We ran PET-OMat-S (machine-learned potential) on YMoSe$_{3}$ (P3m1, trigonal) (remark: doubtful: it includes the strain energy of another functional's geometry) and found that its enthalpy of formation is -0.7 eV/atom.
When the point defect Sb$_{\mathrm{Mo}}$ (site 1 of 3) in WMo$_{3}$S$_{5}$Se$_{3}$ (Cm, monoclinic) (1 out of 6) is calculated with PBE, the net spin magnetization integrated over the cell is 0.999 μB and the maximum local spin moment is 0.303 μB.
We ran r²SCAN on the neutral point defect Ti$_{\mathrm{i}}$ in TiAg (P4/nmm, tetragonal) (supercell of 32 atoms) and found that its density of electronic states g(E) within roughly 0.4 eV on either side of the Fermi level is 0.532 states/eV per atom.
When rock-salt columbium carbide(0 0 1) surface (Fm$\bar{3}$m, cubic) (8.9-Å-thick slab) is calculated with LDA, the density of electronic states g(E) within roughly 0.2 eV on either side of the Fermi level is 0.403 states/eV per atom.
We ran MACE-MPA-0 (machine-learned potential) on Na2Bi2S3O (Imm2) (remark: doubtful: the cell and its end members may not have kept one structure) and found that its NaBiS$_{2}$–NaBiO$_{2}$ mixing energy (I41/amd endmembers as reference) is 85.15 meV per atom.
When the (010) surface of Sn2Ge2SeTe3 (Cm) (10.8 Å film) is calculated with LDA (remark: doubtful: it includes the strain energy of another functional's geometry), the surface formation energy is 0.4 J m⁻².
We ran PBE on MnP-type WP (Pnma) and found that its enthalpy of formation is -0.4 eV/atom.
We ran PBEsol on Mg$_{3}$S$_{2}$Se (I$\bar{4}$m2, tetragonal) and found that its unit-cell edge length a is 4.067 angstrom and its unit cell dimension c is 17.18 angstrom.
When a vanadium substitutional in columbium (Im$\bar{3}$m, cubic) (1 out of 32) is calculated with PBE (remark: doubtful), the density of electronic states g(E) within roughly 0.4 eV on either side of the Fermi level is 1.396 states/eV per atom.
When the neutral point defect V$_{\mathrm{K}}$ (8-fold site) in K$_{3}$NbO$_{8}$ (I$\bar{4}$2m, tetragonal) (supercell of 24 atoms) is calculated with r2SCAN0, the calculated width of the largest electronic gap close to E$_{F}$ is 3.966 eV, the calculated gap between the highest occupied and lowest unoccupied levels is 0.000 eV, the net spin magnetization integrated over the cell is 1 μB and the maximum local spin moment is 0.119 μB.
We ran PBEsol on the (100) surface of MgZn4O5 (C2/m) (17.4 Å film) and found that its surface formation energy is 2.0 J m⁻².
We ran r²SCAN on Ag substituting for Zn (site 4 of 4) in Mg3Zn5O8 (Cm) (1 in 10) and found that its net spin magnetization integrated over the cell is 1 μB and its maximum local spin moment is 0.294 μB.
When the neutral point defect V$_{\mathrm{O}}$ (next to 2 Ta) in K$_{2}$TaNbO$_{6}$ (P4/mmm, tetragonal) (30-atom host supercell, chemical potentials taken from the elemental phases) is calculated with PBE (remark: doubtful: it includes the strain energy of another functional's geometry), the defect formation enthalpy ΔH$_{f}$ is 5.5 eV.
We ran PBE0@PBE on MgZn$_{2}$S$_{3}$ (Cc, monoclinic) and found that its calculated direct gap E$_{g}$,dir is 4.615 eV.
We ran PBEsol+U on Sr$_{2}$ZnTeO$_{6}$ (Fm$\bar{3}$m, cubic) and found that its total (electronic + ionic) dielectric constant is 22. Experimentally, Sr2ZnTeO6 (C2/m) has a static permittivity of 14.1 (powder).
We ran HSE06@PBE on α-quartz silicon(IV) oxide(0001) surface (10.9-Å-thick slab) and found that its calculated E$_{gap}$ is 5.7 eV. In experiments on bulk SiO2 (quartz, P3121), the band gap is 9.0 eV (approximate).